First-principles data

* GdIn3O6 in P-3m1: r²SCAN maximum local magnetic moment 6.86 μ_B, μ_0M_s 0.00 T, energy gain of the FM state over the most stable alternative spin configuration -4 meV per magnetic atom
* Li4CoO4 in Cmcm: HSE ΔE_f -1.7 eV per atom
* Ce2Co2In in P4/mbm: r²SCAN ΔE_f -0.2 eV per atom
* Rb2In3Sb3Te in Cm: HSE calculated minimum direct energy gap 1.16 eV
* LaCr3O6 in R3: GGA-PBE maximum local magnetic moment 2.29 μ_B, μ_0M_s 0.00 T, energy gain of the FM state over the most stable alternative spin configuration -41 meV per magnetic atom
* ordered DyOI0.5Br0.5 in Pmma: GGA-PBE volume per atom 28 Å³ per atom
* AgSn2SbSe4 in Cmmm: HSEsol density 6.62 g cm⁻³, energy relative to the most stable decomposition products 54 meV/atom
* KSnAs in P6_3mc: rev-vdW-DF2 volume per atom 32 Å³ per atom; vs measured: volume = 31.13 Å³/atom (diffraction)
* Y2FeBr2 in P-3m1: r²SCAN+rVV10 volume per atom 27 Å³ per atom
* NiRh2Al3 in P4/mmm: r²SCAN ΔE_f -1.0 eV per atom
* Li3SF in R-3c: r²SCAN volume per atom 11 Å³ per atom
* H6Si2O in Imm2: GGA-PBE volume per atom 20 Å³ per atom; vs measured: H6Si2O (P212121): volume = 13.08 Å³/atom (diffraction)